Calculated properties

formula & symmetry & case & experimental value & functional & remark & result \\
\hline
WNi$_{2}$ & P6/mmm & - & - & GGA-PBEsol & - & elastic constant C13 142.2 GPa; elastic constant C33 579.1 GPa; elastic constant C44 72.97 GPa; Poisson's ratio (Hill average) 0.325; longitudinal speed of sound in a polycrystal 5.554 km/s; transverse speed of sound in a polycrystal 2.831 km/s \\
BeCuAgGeS$_{4}$ & I-4 & on the lattice of BeCuAgGeSe4 & - & r2SCAN meta-GGA & - & lowest optical phonon at the zone centre (negative if imaginary) 55.76 cm⁻¹ \\
orthorhombic LaGaO$_{3}$ & - & +1.5% biaxial strain in the (001) plane & - & r²SCAN+D4 & - & lowest optical phonon at the zone centre (negative if imaginary) 77.43 cm⁻¹; mean electronic relative permittivity 4.623; long-wavelength refractive index (mean over directions) 2.150 \\
CO2 & Pa-3 & at 6 GPa & CO2 (alpha-CO2 (cubic), Pa-3): highest zone-centre phonon 2344 cm⁻¹ (film, 65 K, infrared transmission spectroscopy) & r²SCAN+D3(BJ) & without LO-TO splitting & highest zone-center phonon 2424 cm⁻¹ \\